First-principles data

| Formula | Symmetry | Method | Mean atomic volume [A^3/atom] | experiment |
|---|---|---|---|---|
| trigonal Ca<sub>2</sub>In<sub>2</sub>SeS<sub>4</sub> | P-3m1 | HSE06+D3 | 24.7 | - |
| orthorhombic Hf<sub>2</sub>ZrN<sub>4</sub> | Cmcm | HSE06 | 11.9 | - |
| Ti2CH | R-3m | r²SCAN | 9.9 | - |
| monoclinic Sr<sub>2</sub>ScNbO<sub>6</sub> | P2<sub>1</sub>/c | r²SCAN | 13.1 | - |
| Sc3IrC4 | C2/m | r²SCAN | 11.6 | volume = 11.57 Å³/atom (diffraction) |
| In2S3 | R-3c | HSEsol | 21.5 | volume = 21.83 Å³/atom (diffraction) |
| tetragonal Sn<sub>4</sub>Se<sub>4</sub>Br | I4/m | r2SCAN+rVV10 | 28.8 | - |
| hexagonal GdAgSn | P6<sub>3</sub>mc | r²SCAN | 24.2 | - |
| SnHgAg2Te4 | I-4, no. 82 | r2SCAN+rVV10 | 33.3 | - |
| SrFeO4 | I41/a | r²SCAN | 13.7 | - |
| tetragonal LiBeP | P4/nmm | HSE06 | 12.9 | volume = 13.15 Å³/atom (diffraction) |
| orthorhombic Nd<sub>3</sub>NSe<sub>3</sub> | Pnma | HSE06 | 25.5 | - |
| orthorhombic Ta<sub>6</sub>W<sub>5</sub>Ru | Immm | r2SCAN+rVV10 | 16.5 | - |
| Fe3NiH | Pm-3m | r²SCAN | 9.6 | - |
| rhombohedral K<sub>3</sub>Cu(CN)<sub>4</sub> | R3c | r2SCAN+rVV10 | 18.4 | - |
| alpha′H-Ca<sub>2</sub>SiO<sub>4</sub> | - | r2SCAN0 | 12.6 | volume = 13.72 Å³/atom (diffraction) |
| triclinic Hg<sub>5</sub>O<sub>2</sub>F<sub>5</sub> | P-1 | r2SCAN+rVV10 | 15.6 | - |
| brizziite (NaSbO<sub>3</sub>) | - | HSE06+D3 | 12.5 | volume = 12.92 Å³/atom (diffraction) |
| orthorhombic NiIn<sub>4</sub>Sn<sub>4</sub> | Cmmm | r2SCAN+rVV10 | 24.6 | - |
| PbSiTeO6 | P312 | HSE06 | 13.1 | - |
| monoclinic ScZr<sub>2</sub>N<sub>3</sub> | C2/m | r²SCAN | 11.8 | - |
| SrBiFeTiO6 | R3 | r²SCAN | 12.4 | - |
| monoclinic BaSb<sub>2</sub> | P2<sub>1</sub>/m | r²SCAN | 36.2 | - |
| monoclinic Li<sub>11</sub>TiAs<sub>5</sub> | Cm | r²SCAN | 16.7 | - |